Computed values

Task: estimate the r2SCAN meta-GGA result for Ca8Se7 [Fm-3m].
Answer: average volume per atom 28 A^3/atom

Task: estimate the r2SCAN+rVV10 result for Sb2TeSe2 [R3m].
Answer: average volume per atom 29 A^3/atom
In experiments on Sb2TeSe2 (R3m), the volume is 28.79 Å³/atom (diffraction).

Q: What does r2SCAN meta-GGA give for Li4BeTeBr4 [P3m1]?
A: The ΔEf is -1.4 eV atom⁻¹.

Task: estimate the r2SCAN meta-GGA result for Na2BiRuO6 [R-3].
Answer: ΔEf -1.3 eV atom⁻¹

Q: What does DFT (PBE) give for Li2HfIr4Al [I41/amd]?
A: The ΔEf is -0.6 eV atom⁻¹.

Task: estimate the HSEsol result for K2SrBr4 [I-42d].
Answer: ΔEf -2.1 eV atom⁻¹

Q: What does r2SCAN+U give for BeCr12GeO21 [P-1]?
A: The density ρ is 5.12 g/cm3 and the decomposition energy (negative if stable) is 67 meV per atom.

Task: estimate the r2SCAN meta-GGA result for Fe3NiSi4 [R3].
Answer: modulus of rigidity (G) 136.7 GPa and Young's modulus E 341 GPa

Q: What does r2SCAN meta-GGA give for ThPb [P312]?
A: The total magnetic moment per atom is 0.0 μ_B/atom.

Q: What does r2SCAN+U give for VSbO4 (vanadium antimonate) [Cmcm]?
A: The density ρ is 4.32 g/cm3 and the decomposition energy (negative if stable) is 217 meV per atom.
Experiment gives VSbO4 (P42/mnm) a density of 5980 kg/m³.

Q: What does r2SCAN meta-GGA give for V2CP MAX phase [P63/mmc] (no spin)?
A: The bulk modulus B0 is 238 GPa.

Task: estimate the PBEsol with the coupling to phonons result for NaPt3B [P6/mmm].
Answer: linear specific heat coefficient 4.17 mJ/(mol K²)

Task: estimate the r2SCAN meta-GGA result for CsPH2 [Amm2].
Answer: density ρ 3.06 g/cm3, decomposition energy (negative if stable) -48 meV per atom and cohesive energy (E_coh) 2.56 eV atom⁻¹

Task: estimate the r2SCAN meta-GGA result for Li2MnO2 [P-3m1].
Answer: bulk modulus B0 116 GPa

Q: What does r2SCAN meta-GGA give for Na6CuPd2O6 [Immm]?
A: The density ρ is 4.25 g/cm3, the decomposition energy (negative if stable) is 9 meV per atom and the cohesive energy (E_coh) is 3.60 eV atom⁻¹.

Q: What does r2SCAN+rVV10 give for CsHgI3 [P4/mbm]?
A: The average volume per atom is 44 A^3/atom.